Simulation summary

| compound | space group | case | experiment | functional | remark | result |
|---|---|---|---|---|---|---|
| AlN (aluminum nitride) | F4̄3m, No. 216 | - | AlN (P63mc): volume 10.43 Å³/atom (diffraction) | DFT-PBEsol | - | V/N 10.5 Å³ per atom |
| Li₂VNbO₆ (lithium vanadium niobium oxide) | R3, No. 146 | - | - | PET-OMAD-S (machine-learned potential) | - | Hill-averaged shear modulus GH 52.67 GPa; E_VRH 135.7 GPa; elastic constant C11 193.8 GPa; elastic constant C12 55.83 GPa; elastic constant C13 64.71 GPa; elastic constant C33 202.8 GPa |
| Zr₂GeO₆ | P3̄m1, No. 164 | - | - | DFT (r2SCAN) | - | harmonic average of the effective mass of holes over crystal directions 1.105 m_e |
| OsPSb | Pmn2₁, No. 31 | - | - | PET-MAD-S 1.6 (machine-learned potential) | without LO-TO splitting | top zone-centre optical mode 431 1/cm |
| Si2CO6 | C2 | - | - | DFT (LDA) | - | harmonic average of the effective mass of holes over crystal directions 2.829 m_e |
| Ta₄VC₅ (tantalum vanadium carbide) | R3̄m, No. 166 | under biaxial strain of +2% in the (0001) plane | - | optB88-vdW | - | DOS within ~0.2 eV of EF 0.401 states/eV per atom |
| InBi intermetallic | F4̄3m, No. 216 | under biaxial strain of -0.8% in the (110) plane | unstrained InBi (P4/nmm): volume 29.88 Å³/atom (diffraction) | DFT-PBE | - | V/N 39.9 Å³ per atom |
| MnLi intermetallic | Pm3̄m, No. 221 | - | - | DFT (LDA) | not the ground state | magnetization M 1.77 μB/atom |
| YLuScAlO6 | R3 | - | - | DFT-PBEsol | - | heat of formation -3.41 eV atom⁻¹ |
| cubic BaZrO₃ | - | at 1.5 gigapascals | BaZrO3 (cubic perovskite, Pm-3m) at ambient pressure: smallest direct gap 4.86 eV (UV-visible transmittance) | DFT (r2SCAN) | - | computed direct gap Eg,dir 3.994 eV |
| Mn₂STe | P3m1, No. 156 | - | - | DFT-PBE | doubtful | DOS within ~0.2 eV of EF 0.138 states/eV per atom |
| cinnabar-type HgSe | - | (101̄0) in-plane biaxial strain of +4.5%, no out-of-plane cell relaxation | unstrained HgSe (F-43m): band gap 0.0 eV (zero-gap material) | GW (G₀W₀@PBE) | - | computed electronic band gap 1.47 eV |